Computed values

crystal & space group & case & functional & remark & incompressibility [GPa] & observed \\
\hline
MgCa$_2$Se$_3$ & No. 71 & - & MACE-MPA-0 (machine-learned potential) & - & 51 & - \\
HfMnF$_6$ & No. 148 & - & DFT-PBEsol & - & 16 & - \\
Al$_3$CoPt$_2$ & No. 123 & - & DFT-HSE06 & - & 203 & - \\
PdK$_2$H$_6$ & No. 225 & - & DFT (LDA) & - & 20 & - \\
Al$_2$AgZr & No. 123 & - & EAM (force field) & - & 78 & - \\
NiAu4Cd & P4/mmm & - & DFT-PBEsol & - & 157 & - \\
Zn$_2$AuMg & No. 119 & - & PET-OMat-S (machine-learned potential) & - & 79 & - \\
TiMo3N4 & P-3m1 & - & DFT-PBEsol & - & 357 & - \\
Rh$_4$YP$_3$ & No. 123 & - & PET-MAD-S 1.6 (machine-learned potential) & - & 170 & - \\
Ta2WTi2C5 & P3m1 & - & PET-OMat-S (machine-learned potential) & doubtful: the cell is unstable against strain in DFT & 263 & - \\
RhYH$_6$ & No. 166 & - & DFT-r2SCAN & - & 81 & - \\
Rh$_2$ZrSc & No. 225 & - & DFT-PBEsol & - & 167 & - \\
InGa3Al2P6 & C222 & - & PET-OMAD-S+D3(BJ) (machine-learned potential) & - & 83 & - \\
In$_2$SeBr$_4$ & No. 139 & - & DFT (LDA) & - & 20 & - \\
Ga$_3$CuSr$_2$ & No. 187 & - & DFT-PBEsol & - & 46 & - \\
SnHf$_2$ & No. 139 & - & DFT-r2SCAN & - & 121 & - \\
Zn$_2$Ag$_2$ZrSr & No. 164 & - & DFT-PBEsol & - & 63 & - \\
pyrite-type RuS$_2$ & No. 205 & at 3 GPa & DFT-PBEsol & - & 212 & - \\
ZnSbP & No. 156 & - & rVV10 & - & 49 & - \\
epsilon-HfH$_2$ & No. 139 & - & DFT-r2SCAN & - & 157 & - \\
MgZnY4Sc2N2 & I4/mmm & - & SevenNet-l3i5 (machine-learned potential) & - & 78 & - \\
HfTaCu & I4mm & - & DFT-PBEsol & - & 160 & - \\
Bi$_2$Se$_3$ & No. 167 & - & DFT-PBEsol & - & 49 & Bi2Se3 (R-3m): bulk modulus = 32.9 GPa (powder, equation-of-state fit) \\
Al$_2$ScLa & No. 123 & - & DFT-PBEsol & - & 65 & - \\